DFT results

r²SCAN gives Zr4TiAl3 in No. 51 a mean atomic volume of 19.7 Å³ per atom.

r²SCAN gives CoFeTi4S8 in No. 2 a per-atom electron population of the occupied S(3p) states of 4.7 and a S 3p-band center vs. EF (occupied states) of -4.35 eV.

r2SCAN+rVV10 predicts that TlNpH2F8 in No. 2 has a site-projected magnetic moment of Np of 1.75 Bohr magnetons.

r2SCAN+rVV10 predicts that La6BiAs5 in C2/m has a single-crystal elastic constant C11 of 120 GPa, a single-crystal elastic constant C12 of 35.5 GPa, a single-crystal elastic constant C13 of 47.8 GPa, a single-crystal elastic constant C22 of 120 GPa, a single-crystal elastic constant C23 of 47.8 GPa and a single-crystal elastic constant C33 of 107 GPa.

r²SCAN predicts that MgZrPt in No. 62 has a heat of formation of -0.86 eV per atom.

r²SCAN gives TiVPtZn in No. 216 a heat of formation of -0.65 eV per atom.

r²SCAN gives Y2CuSi3 in Imm2 a real dielectric function ε1(633 nm) of 2.6 and a dielectric loss factor ε″ at 633 nm wavelength of 17.

r2SCAN+rVV10 gives KLiSrBr4 in No. 11 an energy above the hull (EAH) of 39 meV/atom, an atomization energy per atom of 3.56 eV per atom and a density ρ of 3.52 g/cm³.

r²SCAN gives Mg2Ag3Zn2 in C2/m an Ag 4d contribution to N(EF) in states per eV per Ag atom of 0.030 and a Zn 3d contribution to N(EF) in states per eV per Zn atom of 0.005.

r²SCAN gives Fe2Ni in No. 12 (remark: metallic, and in good metals electrons carry most of the heat) a Pugh's ratio B/G of 3.57, a speed of sound (longitudinal) of 5.55 km s⁻¹, a transverse elastic wave velocity vt of 2.50 km s⁻¹, a Debye sound velocity vD of 2.82 km s⁻¹, a Debye temp. of 373 K and a minimum lattice contribution to the thermal conductivity of 1.2 W/(m K). Experiment gives Fe2Ni (alloy, Fm-3m) a Debye temperature of 372.7 K (from elastic constants, from ultrasonic elastic constants at 298 K).

r²SCAN predicts that Mg14ZrAl in No. 187 has a site-projected magnetic moment of Zr of 0.20 Bohr magnetons.

r2SCAN+rVV10 gives CoTeSe in No. 156 a shear modulus of elasticity of 24.5 GPa, a modulus of elasticity of 64.5 GPa, a Poisson's ratio ν of 0.32, a density ρ of 7.33 g/cm³, a bulk modulus (K) of 50.5 GPa and a universal anisotropy of 2.0.

r2SCAN+rVV10 gives C14H22N8O12 in No. 2 an electron DOS mass mde of 7.7 mₑ, a conduction-band effective DOS at 300 K of 5.3e+20 per cm³, a CB1–CB2 separation of 0.07 eV, a hole effective mass mh* of 43 mₑ, a DOS effective mass m*_DOS (holes) of 16 mₑ and a Nv at 300 K of 1.7e+21 per cm³.

r²SCAN gives BaSr2Y6O12 in P-6 an average partial charge on barium by Bader partitioning of 1.54 e, an average partial charge on strontium by Bader partitioning of 1.55 e, an average partial charge on yttrium by Bader partitioning of 2.19 e and an average partial charge on oxygen by Bader partitioning of -1.48 e.

r2SCAN+rVV10 predicts that La4RhSe2S in No. 10 has a La 5d contribution to N(EF) in states per eV per La atom of 1.00, a La 4f contribution to N(EF) in states per eV per La atom of 0.10, a Rh 4d contribution to N(EF) in states per eV per Rh atom of 0.30, a Se 4p contribution to N(EF) in states per eV per Se atom of 0.064 and a S 3p contribution to N(EF) in states per eV per S atom of 0.056.

r2SCAN+rVV10 predicts that Li2Pt(OH)6 in No. 147 has a ΔE(VB1–VB2) of 0.17 eV.

HSE06 gives RbPbFeBr5 in No. 15 a theoretical smallest direct gap of 3.50 eV and a theoretical band gap including spin-orbit coupling of 3.21 eV.

r²SCAN gives SrAg8In4 in No. 139 an Ag–In nearest-neighbor distance of 2.84 Å, an Ag–Ag nearest-neighbor distance of 2.85 Å and a Sr–Ag nearest-neighbor distance of 3.43 Å.

r2SCAN+rVV10 predicts that K2TlLaI6 in R3 has an average Bader volume per K atom of 23.2 Å3, an average Bader volume per Tl atom of 33.6 Å3, an average Bader volume per La atom of 23.2 Å3 and an average Bader volume per I atom of 57.6 Å3.

r²SCAN gives Mg5InSn4 in No. 123 an imaginary part of the dielectric constant due to interband transitions at 0.5 eV of 49, an imaginary part of the dielectric constant due to interband transitions at 0.75 eV of 21, an imaginary part of the dielectric constant due to interband transitions at 1 eV of 7.6, an imaginary part of the dielectric constant due to interband transitions at 1.25 eV of 2.7, an imaginary part of the dielectric constant due to interband transitions at 1.5 eV of 1.3 and an imaginary part of the dielectric constant due to interband transitions at 2 eV of 2.2.

r²SCAN gives Pr2(HPO3)3·H2O in No. 14 a H–O nearest-neighbor distance of 0.98 Å, a H–P nearest-neighbor distance of 1.40 Å, a P–O nearest-neighbor distance of 1.50 Å and a Pr–O nearest-neighbor distance of 2.35 Å.

r2SCAN+U gives Tl4CaMn3F12 in No. 229 an average electron effective mass of 0.52 mₑ.

r²SCAN predicts that MgNi4Zn8 in No. 139 has a ratio of absorption cross-section to particle volume for a small sphere suspended in water at wavelengths of 400 to 700 nm of 16 μm²/μm³ and a ratio of absorption cross-section to particle volume for a small sphere suspended in water at wavelengths of 700 to 1350 nm of 5.2 μm²/μm³.

r2SCAN+rVV10 predicts that Na2CaP2S6·8H2O in No. 15 has an in-plane electron mass of 1.1 mₑ, an electron DOS mass mde of 1.1 mₑ, a conduction-band effective DOS at 300 K of 2.8e+19 per cm³, a CB1–CB2 separation of 0.25 eV, a hole effective mass mh* of 7.3 mₑ and a hole effective mass parallel to the layers of 6.1 mₑ.